Computed values

Heusler SnMnNi₂ [Fm3̄m] was studied in r2SCAN+rVV10, where its cohesive energy equals 4.45 eV per atom.
Within BLYP, Heusler GaHfPd₂ is found to have a lattice constant a of 6.537 Å.
Within B3LYP, Ga₂Ru [Fddd] is found to have a volume of 14.6 Å³ per atom.
InBr₃ [C2/m] was studied in RPBE, where its volume equals 43.0 Å³ per atom. Measurements on it find a volume of 30.33 Å³/atom (diffraction).
Within r2SCAN0, wurtzite GaN [P63mc] (remark: the highest polar mode's) is found to have a TO phonon at Γ of 575 cm⁻¹. In experiments on GaN (P63mc), the zone-centre TO phonon is 531.8 cm⁻¹ (A1, Raman).
Within DFT (PBE), pyrochlore Os₂KO₆ is found to have a volume of 14.7 Å³ per atom. Measurements on it find a volume of 14.25 Å³/atom (diffraction).
Within HSE06, corrected for spin-orbit coupling, Au₂Lu [I4/mmm] is found to have an energy of formation of -0.89 eV per atom.
LiAlPO₅H [P1̄] was studied in HSE06+D3, where its energy of formation equals -2.52 eV per atom.
Within r2SCAN, Reuss's bound at 300 K, CeCu2Si2 [I4/mmm] is found to have a bulk modulus of 108 GPa. As measured, CeCu2Si2 (I4/mmm) has a bulk modulus of 125 GPa.
Within LAK, rock-salt CaTe is found to have a volume of 33.6 Å³ per atom. In experiments on it, the volume is 31.93 Å³/atom (diffraction).
MgCr2O4 [Fd-3m] was studied in optB88-vdW, where its spin moment of Cr equals 2.35 μB. As measured, it has an ordered moment of 2.63 μB (for Cr, 4.2 K).
Within DFT (PBEsol), marcasite-type RuSb₂ is found to have a lattice constant a of 5.959 Å and a lattice constant b of 6.666 Å. As measured, it has a = 5.951, b = 6.674, c = 3.179 Å (X-ray diffraction, on the paper's own axes).
rock-salt CrN was studied in hybrid DFT (HSE06), where its lattice constant a equals 4.141 Å. Experiment gives it a = 4.14 Å (X-ray diffraction).
Within optB86b-vdW, barite (BaSO₄) is found to have an elastic constant C33 of 111 GPa, an elastic constant C44 of 7.3 GPa and an elastic constant C66 of 26.4 GPa.
ZrCuCsS₃ [Cmcm] (geometry optimized with r2SCAN) was studied in an optimally tuned hybrid with spin-orbit coupling, where its computed least direct gap equals 1.85 eV. Measurements on ZrCuCsS3 (Cmcm) find a band gap of 1.42 eV (diffuse reflectance).
BiO₄I [Pca2₁] was studied in RPBE, where its lattice constant a equals 5.957 Å, its lattice constant b equals 11.720 Å and its lattice constant c equals 6.013 Å. Measurements on it find a = 5.658, b = 11.039, c = 5.748 Å (296 K, diffraction, on the paper's own axes).
Within r2SCAN+rVV10, calciotantite (Ta₄CaO₁₁) is found to have a volume of 12.8 Å³ per atom. Experiment gives it a volume of 12.81 Å³/atom (diffraction).
GaDy₄SbS₉ [Aea2] was studied in PBE0, where its energy of formation equals -1.75 eV per atom.
In₂Li₂SiS₆ [Cc] was studied in hybrid DFT (HSE06), where its volume equals 22.5 Å³ per atom. In experiments on In2Li2SiS6 (Cc), the volume is 21.87 Å³/atom (296 K, diffraction).
CdCl₂ [R3̄m] was studied in r2SCAN+D3 (remark: the highest of several in any direction), where its LO phonon at Γ equals 237 cm⁻¹.
Within B3LYP, hübnerite (WMnO₄) is found to have a spin moment of Mn of 4.19 μB. Measurements on it find an ordered moment of 4.6 μB (for Mn, at a low temperature, by neutron powder diffraction, on a polycrystal).
CuSr₂O₂Cl₂ [I4/mmm] was studied in revPBE (remark: it relaxed far from the starting structure), where its volume equals 23.5 Å³ per atom. As measured, CuSr2O2Cl2 (I4/mmm) has a volume of 17.63 Å³/atom (diffraction).
Within LAK, In₄P₆S₁₈ [P2₁/c] is found to have a volume of 23.7 Å³ per atom. In the lab, In4P6S18 (P21/c) shows a volume of 22.39 Å³/atom (diffraction).
Within DD-RSH-CAM, AlN (geometry optimized with r2SCAN) is found to have a computed band gap of 6.47 eV. Measurements on AlN (P63mc) find a band gap of 6.02 eV (wurtzite, 298 K).
YbFe2O4 [R-3m] was studied in DFT (PBE), where its spin moment of Yb equals 0.46 μB, its spin moment of Fe equals 3.32 μB and its spin moment of O equals 0.16 μB.
Within PBE+U, hexagonal MnLuO₃ [P6₃cm] is found to have a bulk modulus of 153 GPa.
Within B3LYP, pyrite FeS2 [Pa-3] is found to have an isotropic shear modulus of 119 GPa, an isotropic Young's modulus of 261 GPa, an isotropic Poisson's ratio of 0.103, an elastic constant C11 of 300 GPa, an elastic constant C12 of 14.6 GPa and an elastic constant C13 of 14.6 GPa. Experimentally, it has a shear modulus of 125.7 GPa (pyrite, 298 K, Voigt-Reuss-Hill average), a Young's modulus of 299.9 GPa (pyrite), a Poisson's ratio of 0.15 (pyrite), a C11 of 361 GPa (cubic, single crystal) and a C12 of 32 GPa (single crystal, x-ray thermal diffuse scattering).
Within optB88-vdW, A15 Cr₃Si is found to have a bulk modulus of 246 GPa.
ordered Ba₀.₅Sr₀.₅TiO₃ [Fm3̄m] was studied in DFT (PBEsol), where its lattice constant a equals 7.867 Å.
NaBa4Sb3O12 [Im-3m] was studied in BLYP, where its energy of formation equals -2.10 eV per atom.
sulvanite NbCu₃S₄ [P4̄3m] was studied in HSEsol, where its lattice constant a equals 5.476 Å. As measured, it has a = 5.5 Å (X-ray diffraction).
LaB₆ [Pm3̄m] was studied in B3LYP, where its isotropic shear modulus equals 128 GPa, its isotropic Young's modulus equals 309 GPa, its isotropic Poisson's ratio equals 0.206, its elastic constant C11 equals 470 GPa, its elastic constant C12 equals 27.9 GPa and its elastic constant C13 equals 27.9 GPa. Experimentally, it has a Young's modulus of 478 GPa (CaB6 type), a Poisson's ratio of 0.2, a C11 of 474 GPa (single crystal, 200 K, ultrasonic) and a C12 of 18.2 GPa (single crystal, 300 K, sound velocity).